| Compound | Symmetry | Case | experimental value | Functional | Calculated band gap [eV] |
|---|---|---|---|---|---|
| cadmium scandium nitride (CdSc3N) | Pm-3m | lattice parameters set to MgSc3N values | - | SCAN | 0.00 |
| ordered TiS0.25Te1.75 | P3m1 | - | - | BEEF-vdW | 0.00 |
| rhodium copper telluride (RhCuTe4) | P2/m | external pressure of 8 GPa | - | optB88-vdW | 0.00 |
| Mg3PtPd2 | P4/mmm | - | - | hybrid DFT (HSE06) | 0.00 |
| Si3P4 | P31c | - | - | DFT (r2SCAN) | 1.05 |
| silver cadmium lead telluride (Ag2CdPbTe4) | I-42m | - | - | TM | 0.00 |
| Mn2CoAl | F-43m | -1% uniaxial strain along [001] | - | hybrid DFT (HSE06) | 0.00 |
| ordered Hg0.5Zn0.5S | Pna2_1 | +1% equibiaxial strain in (001) | - | DD-r2SCANH | 1.96 |
| intermetallic TaW2Ru | F-43m | - | - | hybrid DFT (HSE06) | 0.00 |
| barium iron bismuth oxide (Ba3FeBi2O9) | P-3m1 | [11-20], [1-100] shear strain component = +6.75% | - | HISS | 0.00 |
| strontium lead telluride (SrPb5Te6) | C2/m | external pressure of 1.5 GPa | - | hybrid DFT (HSE06) | 1.52 |
| RhPt | R-3m | - | - | DFT-PBEsol | 0.00 |
| wurtzite AlN | P6_3mc | uniaxially strained by +1% along [0001] | unstrained AlN (wurtzite, P63mc): band gap 6.2 eV (298 K) | hybrid DFT (HSE06) | 5.62 |
| half-Heusler ZrCoBi | - | uniaxially strained by -1% along [110] | - | DSH+SOC | 0.79 |
| zinc aluminum selenide (ZnAl2Se4) | I-42m | -1% equibiaxial strain in (110) | ZnAl2Se4 (I-4): band gap 3.52 eV (at 13 K, by optical spectroscopy, on a single crystal) | HISS | 3.51 |
| Be3Zn5S5Se3 | P3m1 | - | - | hybrid DFT (HSE06) | 2.83 |